Simulation summary

Task: estimate the HSE06 result for orthorhombic CsKMoOF5 [Imm2] ((010) in-plane biaxial strain of -1%).
Answer: maximum first-shell Cs–neighbour separation r_max 3.316 Å and out-of-plane strain normal to (010) 0.651 %

Task: estimate the PBEsol result for orthorhombic MnNi2 [Pnma] (lattice parameters set to MnPd2 values).
Answer: calculated band gap 0.00 eV

Task: estimate the PBEsol result for TaTi2Cr4Mo [Pmmm].
Answer: average volume per atom 13.5 Å^3/atom

Task: estimate the PET-OMat-S+D3(BJ) (machine-learned potential) result for triclinic C6H5ClN2 [P-1] (pressurized to 2 GPa).
Answer: average volume per atom 10.2 Å^3/atom
When C6H5ClN2 (P-1) at ambient pressure is measured, the volume is 12.61 Å³/atom (123 K, diffraction).

Q: What does r2SCAN give for tetragonal Mn2IrRu2PtAl2 [P-4m2] (lattice parameters set to Mn2IrCo2PtAl2 values)?
A: The magnetization M is 0.89 μ_B/atom.

Q: What does PBEsol give for tetragonal NiCu4 [P42/m]?
A: The ΔEf is 0.00 eV/atom.

Q: What does PBEsol give for MgPb4Zn2Te7 [Imm2]?
A: The average volume per atom is 38.1 Å^3/atom.

Q: What does HSE06 give for Zn2Pd6B [Fm-3m] (on the lattice of Mg2Pd6B)?
A: The calculated band gap is 0.00 eV.

Q: What does optB88-vdW give for orthorhombic Y4PtGa3 [Imm2] (remark: doubtful: it includes the strain energy of another functional's geometry)?
A: The ΔEf is -0.85 eV/atom.

Task: estimate the r2SCAN result for trigonal Be3Zn3Se4Te2 [P3m1].
Answer: ΔEf -0.67 eV/atom

Q: What does SCAN give for beta′-TiCu4 (remark: doubtful: it includes the strain energy of another functional's geometry)?
A: The ΔEf is -0.11 eV/atom.
When TiCu4 (Pnma) is measured, the formation enthalpy is -27.65 kJ/mol (calorimetry).

Task: estimate the r2SCAN result for MoTeSe [Pmn21].
Answer: Debye temperature derived from elastic moduli 377.2 K

Q: What does PET-MAD-S 1.6 (machine-learned potential) give for monoclinic HfZr2Pd4As4 [Pm] (uniaxial strain ∥ [001]: +2.25%, transverse dimensions constant)?
A: The strain-induced change in total energy is 5.871 meV per atom and the σ_uniaxial (tensile > 0) is 4.431 GPa.

Q: What does PBEsol+D3(BJ) give for hexagonal LaFI2 [P63/mmc]?
A: The frequency of the lowest Γ-point optical mode (negative values denote imaginary frequencies) is 26.48 cm-1.

Q: What does PET-OMat-S (machine-learned potential) give for orthorhombic MnCoPt6Ni [Fmm2]?
A: The ΔEf is -0.19 eV/atom.

Task: estimate the PBEsol result for monoclinic UCu2P2O10 [C2/m].
Answer: unit-cell parameter a 14.12 Å, lattice parameter b 5.775 Å, lattice parameter c 5.040 Å, ρ 4.970 g cm⁻³, avg. NN distance rNN 1.651 Å and conventional unit-cell parameter β 107.4 degrees
Experimentally, it has a = 14.04, b = 5.76, c = 5.028 Å (on the paper's own axes).